DFT results

* Mo1 Nb2 O8 (Cmm2, No. 35): r²SCAN (remark: without LO-TO splitting) highest phonon wavenumber at q = 0 (without LO–TO splitting) 951 1/cm
* B1 Cu1 Pt2 (P-3m1, No. 164): r²SCAN (remark: without LO-TO splitting) highest phonon wavenumber at q = 0 (without LO–TO splitting) 487 1/cm
* Ge1 Si1 Ta2 Zr2 (P4mm, No. 99): HSE06 (remark: without LO-TO splitting) highest phonon wavenumber at q = 0 (without LO–TO splitting) 395 1/cm
* Cu1 Pd1 Sc1 (Cmcm, No. 63): PBEsol (remark: without LO-TO splitting) highest phonon wavenumber at q = 0 (without LO–TO splitting) 246 1/cm
* Hg5 Mg1 Te7 Zn1 (R3m, No. 160): r²SCAN (remark: without LO-TO splitting) highest phonon wavenumber at q = 0 (without LO–TO splitting) 260 1/cm
* Al5 As1 Sb4 (R3m, No. 160), +2% uniaxial strain along [1-100]: PBEsol (remark: without LO-TO splitting) highest phonon wavenumber at q = 0 (without LO–TO splitting) 351 1/cm
* In7As6Sb (R3m): r²SCAN (remark: without LO-TO splitting) highest phonon wavenumber at q = 0 (without LO–TO splitting) 226 1/cm
* Al2 O4 Sr1 (Fd-3m, No. 227): r²SCAN (remark: without LO-TO splitting) highest phonon wavenumber at q = 0 (without LO–TO splitting) 780 1/cm
* Hf2PbSiO8 (Cmm2): MACE-MPA-0 (machine-learned potential) (remark: without LO-TO splitting) highest phonon wavenumber at q = 0 (without LO–TO splitting) 750 1/cm
* Au2 Ge1 Hg1 Te4 (I-42m, No. 121), on the lattice of Au2HgSiTe4: PBEsol (remark: without LO-TO splitting) highest phonon wavenumber at q = 0 (without LO–TO splitting) 210 1/cm
* Au3Cu (I4/mmm), -1.2% biaxial strain in the (100) plane: PET-OMAD-S (machine-learned potential) (remark: without LO-TO splitting) highest phonon wavenumber at q = 0 (without LO–TO splitting) 167 1/cm
* Ba1 Br2 F2 Pb1 (P4mm, No. 99): r²SCAN (remark: without LO-TO splitting) highest phonon wavenumber at q = 0 (without LO–TO splitting) 268 1/cm
* rock-salt CaO (Fm-3m), at 12 GPa: LDA (remark: without LO-TO splitting) highest phonon wavenumber at q = 0 (without LO–TO splitting) 348 1/cm [experiment: CaO (Fm-3m) at ambient pressure: highest zone-centre phonon = 311 cm⁻¹]
* Cs2Pd2PtSe4 (Fmmm), +1.5% biaxial strain in the (010) plane: r²SCAN (remark: without LO-TO splitting) highest phonon wavenumber at q = 0 (without LO–TO splitting) 236 1/cm
* Ba1 Ca4 Cd1 (P4/mmm, No. 123), +3% biaxial strain in the (001) plane, other dimensions held: HSEsol (remark: without LO-TO splitting) highest phonon wavenumber at q = 0 (without LO–TO splitting) 162 1/cm
* Cd4 Mg3 S5 Se2 (R3m, No. 160), on the lattice of Mg3Zn4S5Se2: PBEsol (remark: without LO-TO splitting) highest phonon wavenumber at q = 0 (without LO–TO splitting) 456 1/cm
* Cu2CdSnS2Te2 (Fmm2), at 0.5 GPa: r²SCAN (remark: without LO-TO splitting) highest phonon wavenumber at q = 0 (without LO–TO splitting) 297 1/cm
* MgAs4O8 (P-1): HSE06 (remark: doubtful: it relaxed to a cell whose proportions differ from the given one's by over 8%; without LO-TO splitting) highest phonon wavenumber at q = 0 (without LO–TO splitting) 772 1/cm
* BaSrSi (F-43m): r²SCAN (remark: without LO-TO splitting) highest phonon wavenumber at q = 0 (without LO–TO splitting) 173 1/cm
* S1 Sn2 Te1 (R-3m, No. 166), on the lattice of Pb2STe: PBEsol (remark: without LO-TO splitting) highest phonon wavenumber at q = 0 (without LO–TO splitting) 193 1/cm
* In4Ga2P3As3 (P3m1): PBEsol (remark: without LO-TO splitting) highest phonon wavenumber at q = 0 (without LO–TO splitting) 351 1/cm
* Bi1 In1 Sb2 Te6 (Imm2, No. 44): PBEsol (remark: without LO-TO splitting) highest phonon wavenumber at q = 0 (without LO–TO splitting) 138 1/cm
* As4 Ga1 In6 P3 (R3m, No. 160): PET-OMat-S (machine-learned potential) (remark: without LO-TO splitting) highest phonon wavenumber at q = 0 (without LO–TO splitting) 327 1/cm
* Ge3 Si5 (R3m, No. 160), +1.6% uniaxial strain along [0001]: HSE12s (remark: without LO-TO splitting) highest phonon wavenumber at q = 0 (without LO–TO splitting) 505 1/cm
* Ag3SnF7 (Cm): r²SCAN (remark: without LO-TO splitting) highest phonon wavenumber at q = 0 (without LO–TO splitting) 529 1/cm
* Se1 Zn1 (P42/mnm, No. 136): r2SCAN+D3(BJ)-ATM (remark: without LO-TO splitting) highest phonon wavenumber at q = 0 (without LO–TO splitting) 234 1/cm [experiment: Se1 Zn1 (zinc blende, F-43m): highest zone-centre phonon = 205 cm⁻¹ (powder, 300 K, Raman scattering)]
* Hf4 O1 (Pm-3m, No. 221): r²SCAN (remark: without LO-TO splitting) highest phonon wavenumber at q = 0 (without LO–TO splitting) 442 1/cm
* CsZn2BO3Cl2 (R32), -1.5% biaxial strain in the (0001) plane: SevenNet-0 (machine-learned potential) (remark: without LO-TO splitting) highest phonon wavenumber at q = 0 (without LO–TO splitting) 1233 1/cm
* MgYScHfO6 (R3): PBEsol (remark: without LO-TO splitting) highest phonon wavenumber at q = 0 (without LO–TO splitting) 661 1/cm
* N2 Ta1 Ti1 (Cmc21, No. 36): PBEsol (remark: without LO-TO splitting) highest phonon wavenumber at q = 0 (without LO–TO splitting) 611 1/cm
* InCl3 (R-3), at 3 GPa: MACE-MPA-0+D3(BJ) (machine-learned potential) (remark: without LO-TO splitting) highest phonon wavenumber at q = 0 (without LO–TO splitting) 298 1/cm
* chalcopyrite LiGaSe2: HSE06 (remark: without LO-TO splitting) highest phonon wavenumber at q = 0 (without LO–TO splitting) 338 1/cm